First-principles data

Crystal, Symmetry, Case, Functional, Remark, Result, experiment
Zn3CdS4, P-43m, -, HSE06@PBE, -, theoretical E_g^dir 2.926 eV, "Cd0.25Zn0.75S (alloy, P63mc): band gap = 3.2 eV (film, optical absorption)"
tausonite (strontium titanate), -, "+2% strain along the [110] axis, no transverse cell relaxation", PET-OMat-S+D3(BJ) (machine-learned potential), -, total energy per atom referenced to zero strain 4.727 meV atom⁻¹; uniaxial stress (tension positive) 6.159 GPa, -
B6NP3Sb2, P3m1, -, MACE-MPA-0 (machine-learned potential), -, volume per atom 13 A^3/atom, -
TaZrSi2, P21/m, uniaxial [001] strain of -1.6%, PET-OMAD-S (machine-learned potential), -, total energy per atom referenced to zero strain 2.657 meV atom⁻¹; uniaxial stress (tension positive) -3.060 GPa, -
FeMnB2, Pmc21, -, DFT-PBEsol, -, magnetic moment per atom 0.8 μB per atom, "FeMnB2 (alloy, Pnma): saturation moment per atom = 0.6816 μB (magnetometry)"
SnTiSe2S2, -, 2D slab, DFT-PBE, -, mean NN distance 2.520 Å; thickness d from the bottommost to the topmost atom 3.019 Å; lattice constant a 3.589 Å; lattice parameter b 6.502 Å; mean distance d_avg of the 6 nearest atoms from the Ti site 2.536 Å, -
Bi2TeI, R-3m, -0.75% (0001) biaxial strain, CHGNet 0.3.0+D3(BJ) (machine-learned potential), -, total energy per atom referenced to zero strain 0.174 meV atom⁻¹; average of the two in-plane principal stresses (tension taken as positive) -0.115 GPa, -
Sr2HfGeO6, Fm-3m, at 5 GPa, HSE06@PBE, -, theoretical E_g^dir 6.811 eV, -
yttrium orthoaluminate (YAlO3), R-3c, -, HSE06@PBE, -, theoretical energy band gap 7.0 eV, -
Mo4Se3Te5, Pm, pressure: 2 GPa, rev-vdW-DF2, -, volume per atom 23 A^3/atom, -
Al5Ga2As7, C2, "C2 chemical order, 48% hetero-pairs", DFT-PBE, doubtful, electron effective mass m* 0.33 m0, -
lanthanum oxychloride (LaOCl), P4/nmm, -, SCAN, -, theoretical energy band gap 4.6 eV, -